{"formula": "SnTiSr2O6", "sg": "I4/m", "case": "under uniaxial strain of +0.8% in the [001] direction", "xc": "PBEsol", "volume per atom [Å³ per atom]": 12.6}
{"formula": "Sr3FeTa2O9", "sg": "C2", "xc": "PBE+U", "volume per atom [Å³ per atom]": 13.4}
{"formula": "rhombohedral BiFeO3", "sg": "R3c", "case": "-1.5% biaxial strain in the (0001) plane", "xc": "PBEsol", "volume per atom [Å³ per atom]": 11.9, "measured": "unstrained BiFeO3 (R3c): volume = 12.48 Å³/atom (diffraction)"}
{"formula": "BiAlPAs", "sg": "Pmm2", "case": "at 1 GPa", "xc": "PBEsol", "volume per atom [Å³ per atom]": 26.7}
{"formula": "CdSnS2", "sg": "P4mm", "case": "P = 2 GPa", "xc": "rVV10", "volume per atom [Å³ per atom]": 23.6}
{"formula": "AlGa2N2As", "sg": "P3m1", "xc": "revTPSS", "volume per atom [Å³ per atom]": 14.4}
{"formula": "NbS2Cl2", "sg": "C2/m", "case": "-1.2% uniaxial strain along [001]", "xc": "PBE+D3(BJ)", "volume per atom [Å³ per atom]": 21.0, "measured": "unstrained NbS2Cl2 (C2/m): volume = 21.90 Å³/atom (diffraction)"}
{"formula": "TiScLa2O6", "sg": "P4/mmm", "case": "P = 4.5 GPa", "xc": "SevenNet-0 (machine-learned potential)", "volume per atom [Å³ per atom]": 12.5}
{"formula": "LiPtF6", "sg": "R-3", "xc": "PBE", "volume per atom [Å³ per atom]": 13.2}
{"formula": "ZnPbSe2", "sg": "P3m1", "xc": "rev-vdW-DF2", "volume per atom [Å³ per atom]": 26.4}
{"formula": "simple cubic arsenic", "xc": "PBE", "volume per atom [Å³ per atom]": 20.5, "measured": "As (R-3m): volume = 21.52 Å³/atom (299 K, diffraction)"}
{"formula": "CaFe2O4", "sg": "Cmcm", "case": "-2% uniaxial strain along [001]", "xc": "rigid-ion Morse (force field)", "remark": "doubtful: it relaxed to a cell whose proportions differ from the given one's by over 8%", "volume per atom [Å³ per atom]": 10.2}